Simulation summary

According to hybrid DFT (HSE06), ordered Ga₀.₂₅Al₀.₇₅N (Cm) has a computed band gap of 4.90 eV. Experimentally, Ga0.25Al0.75N (alloy, wurtzite, P63mc) has a band gap of 5.25 eV (film, 300 K, deep-UV photoluminescence).